{"formula": "rock-salt AlP", "sg": "Fm-3m, No. 225", "xc": "GGA-PBEsol", "aggregate compressional wave velocity VP [km s⁻¹]": 7.569, "transverse wave speed cT in a polycrystalline solid [km s⁻¹]": 3.986, "elastic Debye temperature θD [K]": 527.0, "measured": "AlP (F-43m): Debye temperature 687 K (300 K)"}
{"formula": "Ta2NiS5", "sg": "Cmcm", "case": "+0.5% biaxial strain in the (010) plane", "xc": "PBE+D3(BJ)", "strain energy [meV/atom]": 0.534, "mean in-plane stress σ∥ (positive = tensile) [GPa]": 0.915}
{"formula": "cubic CdGaYEr", "sg": "F-43m, No. 216", "xc": "PET-OMat-S (machine-learned potential)", "B0 [GPa]": 61}
{"formula": "orthorhombic Pd3Fe", "sg": "Pmmm, No. 47", "xc": "GGA-PBEsol", "total magnetic moment per atom [μB per atom]": 1.00, "measured": "Pd3Fe (Cu3Au type, Pm-3m): saturation moment per atom 1.1 μB (polycrystal, atomically ordered, extrapolated to 0 K, magnetisation)"}
{"formula": "monoclinic ZnPdLa4O8", "sg": "C2/m, No. 12", "xc": "HSE", "calculated energy gap [eV]": 2.03}
{"formula": "orthorhombic PdRbCsIBr5", "sg": "Imm2, No. 44", "xc": "HSE06@PBE", "calculated lowest direct band-gap energy E_dir [eV]": 1.202}
{"formula": "tetragonal Zn3Ca2Ba2HgO8", "sg": "P4/mmm, No. 123", "case": "+1.6% axial strain along [100] at fixed cross-section", "xc": "GGA-PBEsol", "DOS within ~0.4 eV of EF [states/eV per atom]": 0.125, "strain energy [meV/atom]": 1.533, "uniaxial stress σ (positive in tension) [GPa]": 2.428}
{"formula": "orthorhombic AlInZnO4", "sg": "Imma, No. 74", "case": "-1.5% axial strain in the [010] direction", "xc": "PET-OMat-S (machine-learned potential)", "strain energy [meV/atom]": 1.548, "uniaxial stress σ (positive in tension) [GPa]": -2.893}
{"formula": "cubic Ta2LiCsO6", "sg": "Fm-3m, No. 225", "case": "at 2.5 gigapascals", "xc": "PET-OMat-S (machine-learned potential)", "remark": "without LO-TO splitting", "highest-frequency Γ mode without LO–TO splitting [cm⁻¹]": 867}
{"formula": "3C-SiC", "sg": "F-43m", "case": "+1.5% uniaxial strain along [110]", "xc": "SevenNet-l3i5 (machine-learned potential)", "strain energy [meV/atom]": 2.358, "uniaxial stress σ (positive in tension) [GPa]": 4.806}
{"formula": "tetragonal InCuPt2", "sg": "P4/mmm, No. 123", "case": "+2% axial strain along [100] at fixed cross-section", "xc": "PET-OMat-S (machine-learned potential)", "strain energy [meV/atom]": 4.556, "uniaxial stress σ (positive in tension) [GPa]": 4.396}
{"formula": "tetragonal Cu2La2SrO6", "sg": "I4/mmm, No. 139", "case": "-3% axial strain along [100] at fixed cross-section", "xc": "GGA-PBEsol", "average nearest-neighbor distance [angstrom]": 2.094, "shortest O nearest-neighbour distance [angstrom]": 1.856, "distance from oxygen to the furthest atom in its first coordination sphere [angstrom]": 2.321}
{"formula": "orthorhombic Al2Ga3P2As3", "sg": "Imm2, No. 44", "xc": "GGA-PBE", "calculated lowest direct band-gap energy E_dir [eV]": 1.225}
{"formula": "cinnabar CdTe", "case": "lattice fixed to that of HgTe", "xc": "PET-MAD-S 1.6 (machine-learned potential)", "remark": "doubtful", "B0 [GPa]": 34, "measured": "unstrained CdTe (F-43m): bulk modulus 42.4 GPa"}
{"formula": "Cd2ZnS3", "sg": "P3m1", "xc": "GGA-PBE", "B0 [GPa]": 57}
{"formula": "tetragonal PbTaGe2", "sg": "P-4m2, No. 115", "xc": "GGA-PBEsol", "cell volume per atom [A^3/atom]": 28.3}
{"formula": "monoclinic ZnP4", "sg": "P21/c, No. 14", "xc": "GGA-PBEsol", "remark": "without LO-TO splitting", "highest-frequency Γ mode without LO–TO splitting [cm⁻¹]": 471}
{"formula": "TaOTe", "sg": "Pmn21", "xc": "GGA-PBEsol", "formation enthalpy [eV/atom]": -1.25}
{"formula": "TaMo3S8", "sg": "Imm2", "case": "-2.25% biaxial strain in the (010) plane", "xc": "r2SCAN+D3(BJ)", "lattice constant a [angstrom]": 3.141, "lattice parameter b [angstrom]": 24.58, "unit-cell parameter c [angstrom]": 5.444, "calculated density [g/cm³]": 5.731, "average nearest-neighbor distance [angstrom]": 2.396, "shortest Ta nearest-neighbour distance [angstrom]": 2.417}
{"formula": "WS2", "case": "2D slab", "xc": "GGA-PBE", "average in-plane Young's modulus of the sheet [N/m]": 138.7}
{"formula": "trigonal Ga4Te3S", "sg": "P3m1, No. 156", "xc": "GW (G0W0@PBE)", "calculated energy gap [eV]": 0.65}
{"formula": "cubic ThB6", "sg": "Pm-3m, No. 221", "case": "+0.8% (001) biaxial strain", "xc": "GGA-PBEsol", "remark": "without LO-TO splitting", "highest-frequency Γ mode without LO–TO splitting [cm⁻¹]": 1331}
{"formula": "PbO", "case": "sheet", "xc": "DFT-LDA", "ionization energy [eV]": 4.96}
{"formula": "rock-salt VC", "sg": "Fm-3m", "xc": "DFT-LDA", "B0 [GPa]": 346}